Calculated properties

* CoInCu (P3m1): r2SCAN magnetic moment 0.0 μB/atom
* Li2MnFeO4 (P2): PBE magnetic moment 0.0 μB/atom
* Ni (Fm-3m): PBEsol elastic constant C12 186.3 GPa, elastic constant C44 148.9 GPa, maximum spin magnetic moment on a single atom 0.637 μB; vs experimental value: C12 147.3 GPa (fcc), C44 124 GPa (cubic, single crystal, 298 K, adiabatic), ordered moment 0.62 μB (for Ni, neutron scattering)
* Hg2AsCl (R3m): LDA V/N 29 A^3/atom
* Sn₃GeO₄ (P2₁, No. 4): r2SCAN (remark: doubtful) reciprocal of the direction-averaged inverse hole effective mass 1.129 m₀
* CoNiCuAl₃ (Cmcm, No. 63): r²SCAN+rVV10 formation enthalpy -0.3 eV per atom
* monoclinic hafnium oxide, [100]–[010] shear strain: +1.8%: PBE reciprocal of the direction-averaged inverse hole effective mass 2.442 m₀, strain-induced change in total energy 1.552 meV atom⁻¹, shear stress τ 2.362 GPa
* WMo (R3̄m, No. 166), under 9 GPa pressure: PBE (remark: doubtful: the k-mesh, or the interpolation on it, may be too coarse) electronic density of states near the Fermi level (within about 0.2 eV) 0.779 states/eV per atom, Fermi-surface average of vF 6.674 10⁵ m/s
* TaNbP₂ (Imm2, No. 44), biaxially strained by -1% in the (010) plane: r2SCAN (remark: without LO-TO splitting) highest optical phonon frequency at Γ 406 1/cm
* aluminum nitride, uniaxial strain ε = -4.5% along [112̄0]: PBE+D3(BJ) (remark: doubtful: it includes the strain energy of another functional's geometry) strain-induced change in total energy 17.57 meV atom⁻¹
* inverse spinel magnesium orthostannate (Imma, No. 74): PBE bulk modulus B0 130 GPa
* WSnS₄ (P3̄m1, No. 164), with the lattice vectors of WReS₄: PBE+D3(BJ) ⟨dNN⟩ 2.458 Å, mean distance between the tin site and the 6 closest atoms 2.513 Å
* NbW₂MoSe₈ (Imm2, No. 44), under 4.5 GPa pressure: GFN1-xTB (tight binding) V/N 17 A^3/atom
* MgCoO₂ (Pmc2₁, No. 26): PBE (remark: not the ground state; doubtful: so small a gap may close between the k-points) computed bandgap energy 0.0 eV
* NiHfF₆ (Fm3̄m, No. 225): PET-OMat-S (machine-learned potential) minimum optical phonon frequency ω_min at the Γ point (imaginary modes negative) 18.65 1/cm
* zinc silicon nitride (P3m1, No. 156), biaxially strained by +0.75% in the (0001) plane: PBEsol minimum optical phonon frequency ω_min at the Γ point (imaginary modes negative) 170.0 1/cm
* NaLiTa₂O₆ (R3, No. 146), uniaxial strain ε = -3% along [112̄0]: PET-OMAD-S (machine-learned potential) strain-induced change in total energy 6.273 meV atom⁻¹, σ_uniaxial (tensile > 0) -5.835 GPa
* iron(III) telluride (P3̄1c, No. 163): LDA electronic density of states near the Fermi level (within about 0.4 eV) 0.985 states/eV per atom, spin polarization near the Fermi level -20.45 %, maximum spin magnetic moment on a single atom 1.820 μB
* InGa₃S₄ (P3m1, No. 156), uniaxial strain ε = +3% along [11̄00]: PBE+D3(BJ) computed bandgap energy 0.9 eV
* PbSi₃C₂Ge₂ (P3m1, No. 156): PET-OMAD-S (machine-learned potential) V/N 16 A^3/atom
* Rb₂Ni₂Ta₄O₁₃ (C2/m, No. 12): PBE+U cell length a 16.25 Å, lattice parameter b 3.956 Å, c-axis length 9.548 Å, angle β between the conventional lattice vectors a and c 100.2 deg
* ZrSe2 (I41/amd): r²SCAN+rVV10 (remark: doubtful: it includes the strain energy of another functional's geometry) relative energy vs. the P21/c polymorph 58.48 meV atom⁻¹
* GeSi₃O₈ (P3, No. 143): r2SCAN cell length a 5.065 Å, c-axis length 8.725 Å, density 2.441 g cm⁻³, ⟨dNN⟩ 1.618 Å, minimum first-shell distance around Si 1.602 Å, maximum distance from Si to its first-shell neighbors 1.619 Å
* InB₃N₂As₂ (R3m, No. 160), under 16 GPa pressure: PBEsol relative change in volume ΔV/V0 -8.844 %